Computed values

According to SevenNet-l3i5 (machine-learned potential), L12 Cu3Pd has a compression modulus of 152 GPa.
At the HSE06@PBE level, Li2TaNbO6 (R3) (+2% biaxial strain in the (0001) plane) shows a theoretical band gap of 5.38 eV.
According to GW (G₀W₀@LDA), beta-CuCl has a theoretical Eg^dir of 1.821 eV. Measurements on CuCl (F-43m) find a band gap of 3.4 eV.
According to GGA-PBEsol, ordered W0.5Mo0.5O3 (Pmm2, No. 25) (under uniaxial strain of +0.75% in the [001] direction) (remark: doubtful: the gap is so narrow that the bands may be inverted) has a mh* (harmonic average over directions) of 1.645 m₀.